r²SCAN+D3 predicts that clausthalite (PbSe) has a V/N of 28.9 Å3/atom. In experiments on it, the volume is 28.71 Å³/atom (diffraction).

LAK predicts that delafossite CuFeO$_{2}$ (No. 166) has a V/N of 11.8 Å3/atom. In experiments on CuFeO2 (R-3m), the volume is 11.41 Å³/atom (diffraction).

vdW-DF2 predicts that B1 PbTe has a V/N of 39.2 Å3/atom. When it is measured, the volume is 29.18 Å³/atom (diffraction).

revPBE+D3 predicts that MoPt2-type VPt$_{2}$ has a V/N of 14.0 Å3/atom. Experimentally, it has a volume of 14.39 Å³/atom (diffraction).

rev-vdW-DF2 predicts that NdAlGe (No. 109) has a V/N of 22.1 Å3/atom.

r²SCAN predicts that Rb2CuCl4 (Cmce) has a V/N of 28.6 Å3/atom. In the lab, Rb2CuCl4 (Cmce) shows a volume of 28.70 Å³/atom (diffraction).

B3LYP gives Fe$_{4}$O$_{5}$ (No. 63) a V/N of 10.1 Å3/atom. In experiments on Fe4O5 (Cmcm), the volume is 9.94 Å³/atom (diffraction).

optB88-vdW gives Re$_{3}$B (No. 63) a V/N of 12.6 Å3/atom. As measured, it has a volume of 12.21 Å³/atom (diffraction).